We ran SevenNet-0 (machine-learned potential) on Be₂Hg₄TeSe₅ (Cm, No. 8) and found that its volume per atom is 26.4 Å³ per atom.
We ran SevenNet-l3i5 (machine-learned potential) on HfTaNb2C4 (Cmmm) (remark: without LO-TO splitting) and found that its highest phonon wavenumber at q = 0 (without LO–TO splitting) is 689 cm^-1.
We ran r2SCAN+SOC on InGa5P3Bi3 (P3m1) and found that its E_f is -0.09 eV per atom.
We ran PET-OMAD-S (machine-learned potential) on CaZrPbO₅ (P1̄, No. 2) (uniaxial [100] strain of +1.2%) and found that its volume per atom is 14.1 Å³ per atom.
We ran PBEsol on CaZnBr₂ (R3̄m, No. 166) (remark: without LO-TO splitting) and found that its highest phonon wavenumber at q = 0 (without LO–TO splitting) is 242 cm^-1.
When ZrHf₂C₂ (Immm, No. 71) is calculated with PBEsol, the bulk modulus B is 179 GPa.
We ran r2SCAN on CsMgAgS₂ (Cmme, No. 67) and found that its ε_s is 8.7.
We ran r2SCAN+rVV10 on delafossite RhPdO₂ and found that its N(E) within ~0.4 eV of E_F is 0.206 states/eV per atom.
When Zr₂AgAl (P4/mmm, No. 123) is calculated with EAM (force field) (remark: without LO-TO splitting), the highest phonon wavenumber at q = 0 (without LO–TO splitting) is 232 cm^-1.
We ran SCAN0 on BaPdSe2O6 (C2/c) and found that its theoretical E_g (direct) is 4.780 eV.
We ran r2SCAN-L on AuAg (Pmma) and found that its N(E) within ~0.4 eV of E_F is 0.282 states/eV per atom, its orientationally averaged unscreened plasma frequency is 8.058 eV and its orientation-averaged ρλ product is 10.11 10⁻¹⁶ Ω m². In experiments on Au0.5Ag0.5 (alloy, Fm-3m), the plasma energy is 9.02 eV (film, Drude term of a Drude plus two-critical-point model).
We ran PET-MAD-S 1.6 (machine-learned potential) on La₃AlO (Pm3̄m, No. 221) (+3.38% shear deformation between [110] and [001]) and found that its strain energy E_s is 3.650 meV/atom and its shear stress is 1.348 GPa.
We ran PBEsol on LuWO₄ (P2/c, No. 13) and found that its lowest zone-centre optic mode frequency (negative when imaginary) is 77.32 cm^-1.
When Ti₂TaW₃ (P3m1, No. 156) is calculated with r2SCAN, the N(E) within ~0.2 eV of E_F is 0.964 states/eV per atom, the orientationally averaged unscreened plasma frequency is 5.006 eV, the ħω_p,ab is 4.923 eV, the bare c-axis plasma frequency ω_p,c is 5.166 eV, the orientation-averaged ρλ product is 8.882 10⁻¹⁶ Ω m² and the ρλ figure of merit for basal-plane transport is 8.762 10⁻¹⁶ Ω m².
We ran r2SCAN on Rb₂ZnGeSe₄ (I4̄2m, No. 121) (-2% biaxial strain parallel to (100)) (remark: without LO-TO splitting) and found that its highest phonon wavenumber at q = 0 (without LO–TO splitting) is 287 cm^-1.
We ran HSE06 on Li₂Sr₂PAs (P6̄m2, No. 187) and found that its theoretical E_g (direct) is 2.033 eV.
When KBiS2 (P-3m1) is calculated with PBEsol, the median of the energy distribution of optical transitions is 3.850 eV.
We ran PET-OMat-S (machine-learned potential) on VRuCoPt (P-1) and found that its volume per atom is 13.1 Å³ per atom.
When ordered MgIn₀.₇₅Ga₀.₂₅ (P4/mmm, No. 123) is calculated with HSE03, the N(E) within ~0.2 eV of E_F is 0.376 states/eV per atom.
We ran EAM (force field) on Pd₅AuCu₂ (I4/mmm, No. 139) and found that its Hill shear modulus is 47.05 GPa, its Hill Young's modulus E_H is 129.3 GPa, its C11 is 247.5 GPa, its C12 is 108.2 GPa, its C13 is 153.9 GPa and its C33 is 207.4 GPa.
When Na₃InP₂ (Ibam, No. 72) (-3% (001) biaxial strain, out-of-plane dimension fixed) is calculated with r2SCAN, the strain energy E_s is 7.800 meV/atom and the direction-averaged in-plane stress σ_ip (positive for tension) is -1.746 GPa.
We ran Stillinger-Weber (force field) on Zn₂Hg₄Se₅Te (P3m1, No. 156) (remark: without LO-TO splitting) and found that its highest phonon wavenumber at q = 0 (without LO–TO splitting) is 311 cm^-1.
We ran PBEsol+SOC on LaScS2 (R-3m) (on the lattice of LaYS2) and found that its N(E) within ~0.2 eV of E_F is 0.614 states/eV per atom and its mean Fermi speed is 5.086 10⁵ m/s.
When Ba₃SnTe₄ (Pm3̄m, No. 221) is calculated with PBEsol (remark: doubtful: the cell and its end members may not have kept one structure), the alloy formation enthalpy from the Fm3̄m parent compounds SnTe and BaTe is 70.92 meV/atom.
We ran BEEF-vdW on ZrSnS₂Se₂ (P3̄m1, No. 164) (remark: doubtful: the gap is so narrow that the bands may be inverted) and found that its harmonic average of the effective mass of holes over crystal directions is 0.277 m₀.
When Zr3Te3SSe2 (Cm) is calculated with r2SCAN, the N(E) within ~0.4 eV of E_F is 0.200 states/eV per atom.
When IrPS (P213) (+2.4% uniaxial strain along [001]) is calculated with r2SCAN+rVV10, the theoretical energy gap is 2.10 eV.
When Ag₂ZnSiO₄ (I4̄2m, No. 121) is calculated with AM05, the volume per atom is 12.8 Å³ per atom. In experiments on Ag2ZnSiO4 (Pc), the volume is 12.98 Å³/atom (diffraction).
When Sn₃P₄ (P4̄3m, No. 215) is calculated with r2SCAN (remark: without LO-TO splitting), the highest phonon wavenumber at q = 0 (without LO–TO splitting) is 321 cm^-1.
When MgBe₂ZnS₄ (P4̄2m, No. 111) (+2% biaxial strain parallel to (001)) is calculated with HSE06, the volume per atom is 17.9 Å³ per atom.
We ran r2SCAN on AlIn₃P₃As (Pm, No. 6) and found that its density is 4.496 g/cm3, its nearest-neighbor distance averaged over all atoms is 2.475 angstrom, its lattice constant a is 6.767 angstrom, its unit-cell parameter b is 4.113 angstrom, its c-axis lattice parameter is 7.156 angstrom and its conventional unit cell angle β is 90.22 deg.
When Ca₃P₂O₈ (C2/m, No. 12) is calculated with r2SCAN, the lowest zone-centre optic mode frequency (negative when imaginary) is -47.20 cm^-1, the mean clamped-ion dielectric constant is 3.035 and the static refractive index n(0) averaged over directions is 1.742. Experimentally, Ca3P2O8 (phase not stated) has a refractive index of 1.629 (at 589 nm).